Calculated properties

Crystal & Space group & System & Method & Remark & Result & observed \\
\hline
Cu & Fm-3m & - & DFT-PBEsol & - & volume 11.4 Å³/atom & volume 11.81 Å³/atom (diffraction) \\
WTe2 & - & ultrathin sheet & DFT-r2SCAN & - & density of states within about 0.2 eV of the Fermi level 0.115 states/eV per atom & - \\
TaNbO4 & Cmmm & - & DFT-PBEsol & - & lattice constant a 6.973 Å; lattice constant b 6.977 Å; lattice constant c 2.875 Å; density 8.024 g/cm³; mean distance to the nearest neighbour 2.011 Å & - \\
BaSrNb2O6 & P4/mmm & at p = 20 GPa & DFT-r2SCAN & - & density of states within about 0.2 eV of the Fermi level 0.227 states/eV per atom & - \\
In4Al2As3Sb3 & P3m1 & uniaxial strain ∥ [11-20]: -1.6% & PET-OMat-S (machine-learned potential) & - & volume 30.7 Å³/atom & - \\
Sr2PdO3 & Immm & (001) in-plane biaxial strain of +3.6%, no out-of-plane cell relaxation & DFT-r2SCAN & - & lowest optical phonon at the zone centre (negative if imaginary) 15.03 cm⁻¹ & - \\
Cs2S & P63/mmc & - & PET-MAD-S 1.6 (machine-learned potential) & - & shear modulus (Hill average) 7.53 GPa; Young's modulus (Hill average) 19.90 GPa; elastic constant C11 34.30 GPa; elastic constant C12 25.99 GPa; elastic constant C13 8.34 GPa; elastic constant C33 24.25 GPa & - \\
NaAgCl2 & P4/mmm & (110) plane strained biaxially by +2.4% & GW (G0W0 from PBE) & - & theoretical band gap 2.91 eV & - \\
Sn4S5Se3 & P3m1 & +2% biaxial strain in the (0001) plane & PET-OMat-S+D3(BJ) (machine-learned potential) & - & volume 24.3 Å³/atom & - \\
Ti2CdPb & Pmmm & - & DFT-PBE & - & formation energy 0.05 eV/atom & - \\
GaAs & P63/mmc & at p = 12 GPa & DFT-PBEsol & - & volume 16.8 Å³/atom & GaAs (F-43m) at ambient pressure: volume 22.59 Å³/atom (diffraction) \\
Co5Pd & R32 & - & BLYP & - & magnetic moment 1.43 μB/atom & - \\
Tb4Ni13B4 & Cmmm & - & DFT-PBE & - & lattice constant a 11.96 Å; lattice constant b 12.14 Å; lattice constant c 3.890 Å & - \\
PdCo3 & P-6m2 & - & SCAN & - & magnetic moment 1.44 μB/atom & - \\
1T-PtSe2 & - & - & r2SCAN+rVV10 & - & density of states at the Fermi level 0.210 states/eV per atom; mean Fermi velocity 3.967 10⁵ m/s & - \\
CdHgBr4 & - & ultrathin sheet & PBE+D3 & doubtful & hole mass (harmonic mean over directions) 0.973 m_e & - \\